Computed values

Within BLYP, CaGa$_6$Pt [P4/mmm, No. 123] is found to have a theoretical band gap of 0.00 eV.

Within DFT-HSE06, RbNaTeCl6 [P312] (-1.2% uniaxial strain along [1-100]) is found to have a theoretical band gap of 3.95 eV.

Al$_2$GaN$_3$ [Imm2, No. 44] was studied in DFT-HSE06, where its theoretical band gap equals 4.54 eV. Measurements on Al2GaN3 (alloy, P63mc) find a band gap of 4.87 eV (film, optical transmittance and reflectance).

Within SOGGA, IrMgNiSc [F$\bar{4}$3m, No. 216] is found to have a theoretical band gap of 0.00 eV.

CaPt$_3$SrZn [R3m, No. 160] (-0.75% uniaxial strain along [1-100]) was studied in DFT-HSE06, where its theoretical band gap equals 0.00 eV.

Within DFT-r2SCAN, Bi$_4$O$_4$STe [Cmmm, No. 65] is found to have a theoretical band gap of 0.61 eV.

KRuSe$_2$ [R3m, No. 160] was studied in DFT-HSE06 (remark: doubtful: the run may have ended in a false, metastable or unconverged electronic or spin state), where its theoretical band gap equals 0.00 eV.

Fe$_2$Si$_2$Y [I4/mmm, No. 139] was studied in HSEsol, where its theoretical band gap equals 0.00 eV.